formula  symmetry  system  theory  remark  result  expt.
ferroelectric LiNbO3  R3c  +1% (11-20) biaxial strain  DFT-PBEsol  without LO-TO splitting  maximum zone-center phonon frequency (no LO-TO splitting) 871 1/cm  unstrained LiNbO3 (R-3): highest zone-centre phonon 738 cm⁻¹ (powder, Raman scattering)
MgLaY  Cmcm  -  DFT-HSE06  doubtful: it includes the strain energy of another functional's geometry  formation enthalpy -0.1 eV/atom  -
monoclinic SnO2  C2/m  -  optPBE-vdW  -  volume 15 Å3/atom  SnO2 (P42/mnm): volume 11.91 Å³/atom (diffraction)
tetragonal ZnGa6SiN8  P-42m  -  r2SCAN+D3(BJ)-ATM  doubtful  hole effective mass (harmonic mean over directions) 0.999 m₀  -
tetragonal Cs2GaF5  P4/mmm  -  HISS  -  calculated direct gap Eg,dir 8.906 eV; hole effective mass (harmonic mean over directions) 3.630 m₀; Hill shear modulus 13.79 GPa; VRH-averaged elastic modulus E 34.89 GPa; elastic stiffness constant C11 42.07 GPa; elastic stiffness constant C12 5.48 GPa  -
tetragonal Rb2CdF2Br2  I4/mmm  -  BEEF-vdW  -  elastic stiffness constant C33 30.57 GPa; elastic stiffness constant C44 5.34 GPa; Poisson's ratio from the Hill-averaged bulk and shear moduli 0.287; polycrystalline longitudinal sound velocity 2.854 km/s; transverse elastic wave velocity in the polycrystal 1.561 km/s; Debye temperature ΘD from the average sound velocity 170.4 K  -
tetragonal LuSc3S4F4  I4mm  +0.75% (110) biaxial strain  DFT-r2SCAN  without LO-TO splitting  maximum zone-center phonon frequency (no LO-TO splitting) 427 1/cm  -
orthorhombic WNbRuNi  Pmmm  -  DFT-PBEsol  without LO-TO splitting  maximum zone-center phonon frequency (no LO-TO splitting) 258 1/cm  -